Simulation summary

Formula  Space group  Theory  Result  experiment
PbSi$_{5}$N$_{8}$  I$\bar{4}$  GFN1-xTB (tight binding)  elastic stiffness coefficient c$_{13}$ 134.2 GPa; elastic stiffness coefficient c$_{33}$ 260.9 GPa; elastic stiffness coefficient c$_{44}$ 97.00 GPa; Poisson's ratio (Hill) 0.300; longitudinal sound velocity v$_{l}$ (polycrystalline) 7.752 km/s; v$_{t}$ (polycrystal) 4.141 km/s  -
TiMoN2  P-6m2  GGA-PBEsol  elastic stiffness coefficient c$_{13}$ 147.9 GPa; elastic stiffness coefficient c$_{33}$ 593.2 GPa; elastic stiffness coefficient c$_{44}$ 88.99 GPa; Poisson's ratio (Hill) 0.386  -
ordered GaP$_{0.6}$As$_{0.4}$  R3m  GGA-PBE  elastic stiffness coefficient c$_{13}$ 31.08 GPa; elastic stiffness coefficient c$_{33}$ 149.9 GPa; elastic stiffness coefficient c$_{44}$ 41.38 GPa; Poisson's ratio (Hill) 0.228; Vickers hardness predicted by an empirical model 7.033 GPa; longitudinal sound velocity v$_{l}$ (polycrystalline) 5.438 km/s  -
AlYO3  P3m1  GGA-PBEsol  elastic stiffness coefficient c$_{13}$ 64.76 GPa; elastic stiffness coefficient c$_{33}$ 77.76 GPa; elastic stiffness coefficient c$_{44}$ 56.11 GPa; Poisson's ratio (Hill) 0.349; longitudinal sound velocity v$_{l}$ (polycrystalline) 5.652 km/s; v$_{t}$ (polycrystal) 2.723 km/s  AlYO3 (Pnma): longitudinal speed of sound 8.127 km/s (isotropic value from measured K); AlYO3 (perovskite structure, Pnma): transverse speed of sound 4.57 km/s (polycrystal)
ordered Hf$_{0.5}$Zr$_{0.5}$N  P4/mmm  GGA-PBEsol  elastic stiffness coefficient c$_{13}$ 103.6 GPa; elastic stiffness coefficient c$_{33}$ 620.6 GPa; elastic stiffness coefficient c$_{44}$ 122.8 GPa; Poisson's ratio (Hill) 0.249; longitudinal sound velocity v$_{l}$ (polycrystalline) 6.853 km/s; v$_{t}$ (polycrystal) 3.961 km/s  -
Li$_{6}$SbBi  R$\bar{3}$m  GGA-PBEsol  elastic stiffness coefficient c$_{13}$ 0.63 GPa; elastic stiffness coefficient c$_{33}$ 94.80 GPa; elastic stiffness coefficient c$_{44}$ 22.20 GPa; Poisson's ratio (Hill) 0.184; longitudinal sound velocity v$_{l}$ (polycrystalline) 3.897 km/s; v$_{t}$ (polycrystal) 2.425 km/s  -
Pb$_{2}$HfZrO$_{6}$  R3m  GGA-PBEsol  elastic stiffness coefficient c$_{13}$ 88.31 GPa; elastic stiffness coefficient c$_{33}$ 195.4 GPa; elastic stiffness coefficient c$_{44}$ 51.23 GPa  -
HfZrSi2  P4/mmm  GGA-PBE  elastic stiffness coefficient c$_{13}$ 37.67 GPa; elastic stiffness coefficient c$_{33}$ 276.9 GPa; elastic stiffness coefficient c$_{44}$ 21.18 GPa; Poisson's ratio (Hill) 0.327; longitudinal sound velocity v$_{l}$ (polycrystalline) 5.067 km/s; v$_{t}$ (polycrystal) 2.572 km/s  -